Benchmark for rhombohedral C60 polymer (C)

Volume. Calculations give 9.84 Å³/atom with HSE06+D3 and 9.87 Å³/atom with r2SCAN+rVV10. In the lab it is 9.95 Å³/atom (diffraction).